According to DFT-PBEsol, Ca2Co3Zn in R-3m has a DOS near E_F (about ±0.2 eV) of 0.734 states/eV per atom, a spin polarization near the Fermi level of -46.42 %, a G_H of 37.71 GPa, a Young's modulus E in the Hill approximation of 99.27 GPa, a second-order elastic constant C11 of 158.7 GPa and a second-order elastic constant C12 of 79.10 GPa.
At the DFT-HSE06 level, Ca3In2Sn in Cmmm shows a K_0 of 36 GPa.
According to HSE03, Si7C in Pmm2 (-1.6% [100] uniaxial strain) has an atomic volume of 17.0 Å3/atom.
At the DFT-PBEsol level, Y2CuAl3 in P3m1 shows an atomic volume of 20.0 Å3/atom.
According to r2SCAN+D3(BJ), Ru3WO8 in Immm (remark: doubtful: the cell and its end members may not have kept one structure) has a mixing enthalpy with respect to P42/mnm RuO2 and P42/mnm WO2 of -78.21 meV atom⁻¹.
At the DFT-PBEsol level, BaCdS2O8 in R-3 (remark: without LO-TO splitting) shows a highest-frequency Γ mode without LO–TO splitting of 1136 cm^-1.
According to PBEsol+D3(BJ), Ge2SSe3 in Cm (-1.2% (001) biaxial strain) has a strain energy per atom of 2.209 meV atom⁻¹ and a mean in-plane stress σ_∥ (positive = tensile) of -0.952 GPa.
Measurements on unstrained KTaO3 (Pm-3m) find an electronic permittivity of 4.3 (single crystal, infrared reflectivity). Measurements on unstrained KTaO3 (cubic, Pm-3m) find a refractive index of 2.24 (single crystal, at 623 nm). At the DFT-r2SCAN level, cubic perovskite KTaO3 (+1.2% [001] uniaxial strain) shows a mean high-frequency relative permittivity of 4.925, a direction-averaged n(0) of 2.219 and a birefringence n_∥ − n_⊥ relative to the optic axis of 0.008.
At the DFT-PBEsol level, SrTiPt2Al in I-4m2 (remark: without LO-TO splitting) shows a highest-frequency Γ mode without LO–TO splitting of 309 cm^-1.
At the DFT-r2SCAN level, HfRuIrTl in F-43m (at the lattice parameters of HfRuIrAl) shows a theoretical band gap E_g of 0.00 eV.
At the DFT-r2SCAN level, ScLiSTe in R-3m shows a static dielectric constant κ of 15.9.
According to MACE-MPA-0 (machine-learned potential), NaLi2AcP2 in P-3m1 (-1.5% (0001) biaxial strain) has an atomic volume of 20.2 Å3/atom.
At the rSCAN level, NiGe2 in Fm-3m shows a formation energy per atom of -0.11 eV per atom.
At the DFT-r2SCAN level, MgCdGe2As4 in I-4 (-1% uniaxial strain along [100]) shows a theoretical minimum direct band gap of 0.753 eV.
According to DFT-PBEsol, zinc-blende CdSe in F-43m (+1.5% [111] uniaxial strain) has a strain energy per atom of 1.158 meV atom⁻¹ and a σ (uniaxial, tension positive) of 0.901 GPa.
According to SevenNet-0 (machine-learned potential), CsRbYInO4 in P2/m has a formation energy per atom of -2.06 eV per atom.